With r2SCAN meta-GGA, we obtain for Cs2LiYCl6 [P4/mmm] (P4/mmm order with 67% unlike pairs) a volume per atom of 29.4 A^3/atom. As measured, Cs2LiYCl6 (Fm-3m) has a volume of 28.82 Å³/atom (diffraction).
Calculations on InAl₅N₆ (indium aluminum nitride) [Cm] with revTPSS yield a volume per atom of 11.3 A^3/atom.
Calculations on Bi2MnFeO6 [P21/c] with PBE+U yield a ΔE_f of -1.73 eV atom⁻¹.
With HSE06@PBE, we obtain for a sheet of In3GaTe4 (+3% biaxial strain in its plane) a calculated smallest direct gap of 1.415 eV.
With PET-OMAD-S (machine-learned potential), we obtain for PdPtCo2O4 [C2/m] (-3% biaxial strain in the (100) plane) a strain energy per atom of 24.01 meV/atom and a half-trace of the in-plane stress tensor (compression negative) of -13.64 GPa.
Calculations on CoPdSi2 [P21] (-3% biaxial strain in the (001) plane) with PET-OMat-S (machine-learned potential) yield a volume per atom of 12.5 A^3/atom.
Calculations on ScInAl₂O₆ (scandium indium aluminum oxide) [P-3m1] (pressure: 3 GPa) with DFT (PBEsol) (remark: without LO-TO splitting) yield a highest phonon wavenumber at q = 0 (without LO–TO splitting) of 791 1/cm.
With BLYP, we obtain for cubic Cs₂NaFeF₆ [Fm-3m] a calculated band gap of 1.71 eV.
With rev-vdW-DF2, we obtain for GeGa₄Te₇ [P-3m1] (remark: doubtful) a near-Fermi-level density of states (DOS, window half-width ≈ 0.4 eV) of 0.475 states/eV per atom.
Calculations on InAlPSb [P3m1] (-3% biaxial strain in the (11-20) plane, other dimensions held) with rev-vdW-DF2 yield a near-Fermi-level density of states (DOS, window half-width ≈ 0.2 eV) of 0.114 states/eV per atom, a strain energy per atom of 19.75 meV/atom and a half-trace of the in-plane stress tensor (compression negative) of -3.973 GPa.
Calculations on MgCd₂STe₂ [Imm2] ((100) biaxial strain, ε = +1%) with HSE06@PBE yield a calculated smallest direct gap of 1.448 eV.
With PW91, we obtain for CdZnSe2 [P3m1] (remark: without LO-TO splitting) a highest phonon wavenumber at q = 0 (without LO–TO splitting) of 206 1/cm.
With DFT (PBEsol), we obtain for CuTaS₃ (copper tantalum sulfide) [Pnma] (ε_[001] = -2.25%, uniaxial) a calculated band gap of 0.33 eV. As measured, CuTaS3 (Pnma) has an optical gap of 1.0 eV (roughly, at an unstated temperature, by diffuse reflectance, on a powder).
Calculations on LaCo₆Ni₆B₆ (lanthanum cobalt nickel boride) [R-3m] with DFT (PBE) yield a volume per atom of 10.1 A^3/atom.
With HSEsol, we obtain for BiGe₂InTe₅ [P3m1] a calculated band gap of 0.47 eV.
With DFT (PBE), we obtain for hexagonal diamond Si [P63/mmc] an a of 3.855 Å, a lattice parameter c of 6.371 Å, a density of 2.275 g/cm^3, a mean NN distance of 2.366 Å and a shortest Si nearest-neighbor distance of 2.366 Å. When it is measured, a = 3.8, c = 6.28 Å (δ, hP4, metastable, decompressed from β-Si). When Si (α) is measured, the density is 2.33 g/cm³ (298 K).
Calculations on o-HfO₂ [Pca2₁] ((001) biaxial strain, ε = +1.5%) with DFT-LDA yield a volume per atom of 10.9 A^3/atom. In the lab, unstrained HfO2 (P21/c) shows a volume of 11.53 Å³/atom (diffraction).
With rVV10, we obtain for GeBi₄Te₇ [P-3m1] a ΔE_f of -0.21 eV atom⁻¹. Experiment gives it a formation enthalpy of -191 kJ/mol.
With PBE+D3(BJ), we obtain for HfPtS4 [P2/m] (+0.8% biaxial strain in the (100) plane) (remark: without LO-TO splitting) a highest phonon wavenumber at q = 0 (without LO–TO splitting) of 344 1/cm.
Calculations on Ge₄S₅Se₂Te [Cm] (same cell size and shape as Sn₄S₅Se₂Te) with DFT (PBEsol) yield a near-Fermi-level density of states (DOS, window half-width ≈ 0.4 eV) of 0.352 states/eV per atom.
With rev-vdW-DF2, we obtain for HfN [P63/mmc] a volume per atom of 11.9 A^3/atom. As measured, HfN (Fm-3m) has a volume of 11.53 Å³/atom (diffraction).
With DFT (PBE), we obtain for ZrHfN₂ (zirconium hafnium nitride) [P4/mmm] (remark: doubtful: it includes the strain energy of another functional's geometry) a ΔE_f of -1.71 eV atom⁻¹.
With PBE+D3(BJ), we obtain for SO₂ [Pmc2₁] (remark: doubtful) a lattice parameter b of 4.601 Å.
Calculations on intermetallic Ag₂PdSn [P3m1] (pressure: 8 GPa) with LDA (VWN) yield a near-Fermi-level density of states (DOS, window half-width ≈ 0.4 eV) of 0.361 states/eV per atom.
Calculations on an isolated sheet of PbBr₂ (lead bromide) with DFT (PBEsol) yield a valence band maximum below the vacuum level of 6.93 eV.
With DFT (PBEsol), we obtain for pseudobrookite Fe₂TiO₅ ((100) biaxial strain, ε = +3%) a volume per atom of 11.6 A^3/atom. Experiment gives unstrained Fe2TiO5 (Cmcm) a volume of 11.32 Å³/atom (diffraction).
Calculations on 2H-SiC (pressure: 5 GPa) with GFN1-xTB (tight binding) yield a calculated band gap of 2.65 eV. Experiment gives SiC (2H, P63mc) at ambient pressure a band gap of 3.2 eV.
With MACE-MPA-0 (machine-learned potential), we obtain for CuPt-ordered InGaSb₂ [R3m] a volume per atom of 33.0 A^3/atom.
Calculations on Pb₃S₂Se [P-3m1] with DFT-LDA yield a calculated smallest direct gap of 0.155 eV.
Calculations on Pb₂SeTe [R-3m] ((0001) biaxial strain, ε = -1%) with PBEsol0 yield a calculated smallest direct gap of 1.495 eV. Experimentally, unstrained PbSe0.5Te0.5 (alloy, Fm-3m) has a band gap of 0.3 eV (300 K, optical gap).
With PET-OMat-S (machine-learned potential), we obtain for Pb₂ZnSeTe₂ [P-3m1] an elastic constant C11 of 49.57 GPa, an elastic constant C12 of 46.94 GPa, an elastic constant C13 of 33.96 GPa, an elastic constant C33 of 67.34 GPa and an elastic constant C44 of 8.76 GPa.
Calculations on Ag2Ni3Sn2 [C2/m] (-3.6% biaxial strain in the (001) plane, other dimensions held) with PW91 yield a near-Fermi-level density of states (DOS, window half-width ≈ 0.2 eV) of 0.564 states/eV per atom.